We ran r²SCAN on the (102) Ti7Ta2O7N2 surface (space group Amm2) and found that its surface energy is 2.17 J/m2.
When a neutral O vacancy defect in CoZr4(AsO4)6 (space group R-3) is calculated with r²SCAN+U, the change of the net moment by a vacancy is 0.00 μB.
When Dy5Mo(BO3)6 (space group P-3) is calculated with r²SCAN, the energy above competing phases is 54 meV/atom.
When Ta2ReP (space group I-42m) is calculated with r²SCAN+rVV10, the volume is 15.1 Å³/atom.
We ran r²SCAN on Y2Ti(AsF6)4F6 (space group C2/m) and found that its formation energy is -2.90 eV/atom.
When CaCu2SnS4 (space group P3121) is calculated with HSE, the calculated least direct gap is 1.79 eV, the calculated band gap with spin-orbit coupling is 1.78 eV, the density is 3.95 g/cm³ and the energy above competing phases is 55 meV/atom.
We ran r²SCAN on barium metatantalate (space group Pmma) and found that its energy of a vacancy of O in a face is 6.14 eV.
When LiFeSb2O7 (space group Pnna) is calculated with r²SCAN+U, the density is 5.82 g/cm³ and the energy above competing phases is 14 meV/atom.
We ran r²SCAN on Fe2Co2BAs2 (space group I4/m) and found that its shear modulus is 40 GPa and its Young's modulus is 108 GPa.
We ran r²SCAN on Cs4Na2La2H3F9 (space group Pm-3m) and found that its net magnetic moment is 0.00 μB/atom.
When La7BiO12 (space group R-3) is calculated with r²SCAN+rVV10, the shear modulus is 41 GPa and the Young's modulus is 110 GPa.
When CdSc2Ga4TiO12 (space group P-1) is calculated with r²SCAN, the volume is 11.8 Å³/atom.
When Os2TaAl (space group Fm-3m) is calculated with r²SCAN+rVV10, the formation energy is -0.64 eV/atom.
When LiCuSi2B12 (space group R3m) is calculated with r²SCAN, the shear modulus is 154 GPa and the Young's modulus is 361 GPa.
We ran r²SCAN on zinc orthotitanate (space group P4_122) and found that its density is 5.34 g/cm³, its energy above competing phases is 13 meV/atom and its cohesive energy is 5.07 eV/atom. In experiments on Zn2TiO4 (spinel, Fd-3m), the density is 5.12 g/cm³.
When SrCuN (space group P4/mmm) is calculated with r²SCAN+rVV10, the volume is 17.5 Å³/atom. When SrCuN (Pnma) is measured, the volume is 17.92 Å³/atom (diffraction).